Computed values

Within r²SCAN, Bi₂Ge₃O₉ [P6₃/m] is found to have a volume of 15.0 Å³/atom. In the lab, it shows a volume of 14.86 Å³/atom (diffraction).
LiSmSe₂ [P3m1] was studied in HSE06 (remark: 4f levels left out), where its theoretical band gap equals 2.83 eV.
Within HSE06, HfGeO₄ [I4₁/amd] is found to have a magnetic moment of 0.00 μB/atom.
BaPtSe₆ [R3̄] was studied in r2SCAN+rVV10, where its volume equals 25.0 Å³/atom.
Bi₂Po [P3̄m1] was studied in r²SCAN, where its plasmonic quality −ε1/ε2 at 250 nm equals 1.21, its reflectance at 250 nm equals 57 %, its transmittance of daylight through a film 10 nm thick equals 9 % and its contrast of the reflectance between polarisations at 250 nm equals 9 points.
KCrSnS₄ [Pm] was studied in r2SCAN+rVV10 (remark: or more), where its hole mass in the heaviest direction equals 50 mₑ.
TiSiTe [P4/nmm] was studied in rev-vdW-DF2, where its volume equals 19.8 Å³/atom.
LiHgBS₃ [P6̄c2] was studied in r2SCAN+rVV10, where its formation energy equals -0.66 eV/atom.
Sn₆SiO₈ [F4̄3m] was studied in r²SCAN, where its density equals 5.18 g/cm³, its energy above competing phases equals 47 meV/atom and its cohesive energy equals 4.77 eV/atom.
TlSr₂NbO₆ [P2₁/c] was studied in DD-r2SCANH with spin-orbit coupling, where its theoretical band gap equals 4.11 eV.
CuGeSiP₃ [Cc] was studied in r2SCAN+rVV10, where its hole mass in the heaviest direction equals 1.34 mₑ, its holes' distance to the next band at their edge equals 0.31 eV, its electrons' least distance to the next band, among the states near their edge equals 0.42 eV, its holes' least distance to the next band, among the states near their edge equals 0.23 eV, its mean mass of the heavier carrier equals 0.34 mₑ and its contrast between the electrons' and the holes' directions equals 9.7.
ThCl₃ [P6₃/m] (no spin) was studied in r2SCAN+rVV10, where its volume equals 25.8 Å³/atom.